Computed values

La2AgP2O (C2/m); r2SCAN; formation energy per atom -1.88 eV/atom
Si7Ge9 (P3m1), +2.4% uniaxial strain along [0001], other dimensions held; r2SCAN; computed energy band gap 0.30 eV
Mg4Te3O (P-43m); rVV10; incompressibility 46 GPa
ordered In0.8Al0.2P (R3m); HSE06; atomic volume 24.6 Å3/atom
Mg2La3Ag (P4/mmm); PET-OMat-S (machine-learned potential); formation energy per atom -0.16 eV/atom
Hf2MoSb (P4/mmm); PET-OMat-S (machine-learned potential); elastic tensor component C44 38.16 GPa; ν (Hill average) 0.339; longitudinal sound velocity v_l (polycrystalline) 4.076 km s⁻¹; speed of sound (shear waves, polycrystal) 2.011 km s⁻¹; Debye temperature from elastic wave velocities 247.5 K
magnesium oxide (P3m1), on the lattice of ZnO; PBEsol (remark: without LO-TO splitting); top zone-centre optical mode 671 1/cm [experimental value: unstrained MgO (rocksalt, Fm-3m): highest zone-centre phonon = 396 cm⁻¹ (single crystal, 300 K, infrared spectroscopic ellipsometry)]
SrSbBiO6 (P312); r2SCAN; static dielectric constant κ 9.8
MgHgTh2N4 (Pmm2); HSE06 (remark: without LO-TO splitting); top zone-centre optical mode 562 1/cm
KIF2 (P63/mmc), +3% biaxial strain in the (10-10) plane; HLE17; computed energy band gap 2.49 eV
Mg2PbGeSb4 (I-4); PBEsol; atomic volume 33.5 Å3/atom
Rh2CuGe (Fm-3m); HSE06; electronic density of states near the Fermi level (within about 0.2 eV) 0.257 states/eV per atom; average Fermi velocity 8.203 10⁵ m/s
LaAg2GeSi (I4mm); r2SCAN (remark: without LO-TO splitting); top zone-centre optical mode 348 1/cm
InTiZnGa (Pmmm); r2SCAN; computed energy band gap 0.00 eV
Ba2LaTaO6 (R-3), -2.4% biaxial strain in the (10-10) plane; PBEsol (remark: without LO-TO splitting); top zone-centre optical mode 785 1/cm
CuAl7 (P4/mmm), on the lattice of AgAl7; BEEF-vdW (remark: doubtful); electronic density of states near the Fermi level (within about 0.2 eV) 0.378 states/eV per atom
Na2InSbI5Br (P1); PBEsol; harmonic mean of the directional hole effective masses 0.248 mₑ; shear modulus (VRH average) 4.74 GPa; E_Hill 12.86 GPa; highest zone-center phonon frequency of the computed cell 155.0 1/cm; mixing energy relative to Na2InSbI6 and Na2InSbBr6 in the R3 structure 3.931 meV per atom; ν (Hill average) 0.356
ZrTaV2Ge2 (P4mm); HSE06 (remark: doubtful: it includes the strain energy of another functional's geometry); formation energy per atom -0.68 eV/atom
ScRhNiIn (F-43m); HSEsol; lowest optical-branch frequency at the BZ center (negative for an imaginary mode) 134.2 1/cm
Nb2Ga (P-62m), on the lattice of Nb2Si; r2SCAN; average nearest-neighbor distance 2.637 angstrom; avg. 1NN shell distance (Ga site) 2.678 angstrom
V3Re2WP6 (P-31m); r²SCAN+SOC; computed energy band gap 0.00 eV
ZrW3S7Se (P3m1); LDA; atomic volume 17.7 Å3/atom
TiCoAl2 (P4/mmm); PET-OMat-S (machine-learned potential); formation energy per atom -0.50 eV/atom
InAu2AsSe4 (P1); PBEsol; formation energy per atom -0.09 eV/atom
TaPd (P4/nmm), -1.5% biaxial strain in the (001) plane; HISS; lowest optical-branch frequency at the BZ center (negative for an imaginary mode) 144.1 1/cm
Ag2ZnCl4 (I-4); r2SCAN; computed energy band gap 2.68 eV
LaNiSb2 (P4/nmm), +1% biaxial strain in the (110) plane; r²SCAN+SOC; electronic density of states near the Fermi level (within about 0.2 eV) 0.630 states/eV per atom; strain energy 1.798 meV per atom; half-trace of the in-plane stress tensor (compression negative) 1.143 GPa
Pb5Se7 (C2/m), on the lattice of Sn5Se7; SOGGA11; electronic density of states near the Fermi level (within about 0.4 eV) 0.403 states/eV per atom
ZrVPb (I4/mmm); PET-MAD-S 1.6 (machine-learned potential); incompressibility 105 GPa
BaMg3La2 (P4/mmm), -1.5% uniaxial strain along [110]; HSE06; lowest optical-branch frequency at the BZ center (negative for an imaginary mode) 55.86 1/cm
ScHfCuZn (P4mm); PBEsol (remark: without LO-TO splitting); top zone-centre optical mode 213 1/cm
CaMgSn2O6 (Imm2); r2SCAN (remark: doubtful); harmonic mean of the directional hole effective masses 1.797 mₑ